MACE-MPA-0 (machine-learned potential) run on F6MnRbV (#149) finished: G_Hill = 11.57 GPa, isotropic Young's modulus in the Voigt–Reuss–Hill (VRH) scheme = 30.12 GPa, elastic stiffness coefficient c11 = 68.85 GPa, elastic stiffness coefficient c12 = 40.51 GPa, elastic stiffness coefficient c13 = 7.88 GPa, elastic stiffness coefficient c33 = 24.16 GPa
DFT-PBEsol run on Al3As4Ga2P (#44), in the unit cell of In2Al3PAs4 finished: electron band mass = 0.06 m_0
DFT-PBEsol run on NiSi3Ti (#65) finished: formation energy = -0.5 eV atom⁻¹
DFT-r2SCAN run on SnH7N3O3 (P21/c) (remark: doubtful: it includes the strain energy of another functional's geometry) finished: formation energy = -0.2 eV atom⁻¹
DFT-PBEsol run on Mn4NiTa5 (#123), under 16 GPa (remark: doubtful: two programs disagree under PBEsol) finished: refractive index at 589 nm = 4.773, imaginary refractive index (589 nm) = 3.816, imaginary refractive index (193 nm) = 3.184
AM05 run on BaPb2Te4Tl2 (#12) finished: calculated bandgap = 0.5 eV
r²SCAN+D3(BJ)-ATM run on C6H11AuCl2S3 (#19) finished: V/N = 12 Å³/atom; vs expt.: volume = 12.47 Å³/atom (173 K, diffraction)
DFT-r2SCAN run on AlCo3RhTi3 (#20) finished: net magnetic moment μ = 0.4 μB per atom
MACE-MPA-0+D3(BJ) (machine-learned potential) run on Ga2O11Si4 (#2) finished: formation energy = -2.7 eV atom⁻¹
DFT-PBEsol run on Mn2Pd3Ni (C2/m), -2.4% uniaxial strain along [010] finished: V/N = 14 Å³/atom
DFT-PBEsol run on Cd2Se3TeZn2 (#5) finished: formation energy = -0.5 eV atom⁻¹
PBEsol+DMFT run on PtRh5 (#123) finished: largest long-lived d-shell local moment in the paramagnetic state = 0.147 μB, highest instantaneous on-site magnetic moment of the d electrons = 1.327 μB, quasiparticle mass enhancement = 1.198